{"compound": "BiSbSe3", "space_group": "R3m", "system": "+1% biaxial (0001) strain at constant perpendicular cell length", "method": "PBE+D3(BJ)", "lowest zone-center optical phonon frequency (negative if imaginary) [cm^-1]": 46.97}
{"compound": "Cs2FI", "space_group": "R-3m", "method": "PBE", "heat of formation [eV per atom]": -2.08}
{"compound": "K2SnGeO4", "space_group": "C2", "method": "PBEsol", "density ρ [g/cm³]": 4.088, "avg. NN distance rNN [Å]": 2.053, "cell length a [Å]": 7.961, "lattice constant b [Å]": 7.214, "length of lattice vector c [Å]": 5.777, "conventional unit cell angle β [degrees]": 125.2}
{"compound": "MgCd2S3", "space_group": "P63mc", "system": "at 4.5 GPa", "method": "HSE06@PBE", "calculated smallest valence-to-conduction band gap at the same k-point [eV]": 2.754}
{"compound": "MgCoAu", "space_group": "Amm2", "method": "r2SCAN", "magnetic moment per atom [Bohr magnetons per atom]": 0.61}
{"compound": "KGePBr2", "space_group": "P-6m2", "system": "at 1.5 GPa", "method": "PBE", "density of states N(E) averaged over approximately EF ± 0.2 eV [states/eV per atom]": 1.079}
{"compound": "Mo6IrPt", "space_group": "Pm-3", "method": "PBE", "lowest zone-center optical phonon frequency (negative if imaginary) [cm^-1]": 89.99}
{"compound": "ordered In0.5Ga0.5As", "space_group": "R-3m", "system": "+1.6% (0001) biaxial strain", "method": "PBE+D3+SOC", "density of states N(E) averaged over approximately EF ± 0.2 eV [states/eV per atom]": 0.547, "mean Fermi velocity ⟨vF⟩ [10⁵ m/s]": 7.581}
{"compound": "ordered Mg0.25Zn0.75O", "space_group": "P3m1", "system": "under uniaxial strain of +2% in the [0001] direction, other dimensions fixed", "method": "rigid-ion Morse (force field)", "E(ε) − E(0) [meV atom⁻¹]": 2.429, "tension-positive uniaxial stress [GPa]": 3.337}
{"compound": "MgZnGa4O8", "space_group": "F-43m", "method": "PBE", "elastic stiffness constant C44 [GPa]": 106.4, "Poisson's ratio (Voigt–Reuss–Hill average)": 0.300, "longitudinal wave velocity of the polycrystalline aggregate [km/s]": 6.999, "transverse wave speed cT in a polycrystalline solid [km/s]": 3.739, "Debye temperature derived from elastic moduli [K]": 562.3}
{"compound": "CsGaS2-mC16", "space_group": "C2/c", "system": "+1% [010] uniaxial strain", "method": "PBE+D4", "volume [Å³/atom]": 31.5, "measured": "unstrained CsGaS2 (C2/c): volume = 30.83 Å³/atom (diffraction)"}
{"compound": "TiSn2S6", "space_group": "P-3m1", "method": "optB88-vdW", "mh* (harmonic average over directions) [m0]": 0.907}
{"compound": "WC-type MoN", "method": "PBE", "lowest zone-center optical phonon frequency (negative if imaginary) [cm^-1]": 477.3}
{"compound": "TiNiCd", "space_group": "P-62m", "method": "optB86b-vdW", "density of states N(E) averaged over approximately EF ± 0.2 eV [states/eV per atom]": 1.063}
{"compound": "Ag2Cr3TaO8", "space_group": "P63mc", "method": "PBE+U", "cell length a [Å]": 6.257, "length of lattice vector c [Å]": 10.03}
{"compound": "Cr3MnSi4", "space_group": "R3", "method": "PBE", "remark": "doubtful", "heat of formation [eV per atom]": -0.33}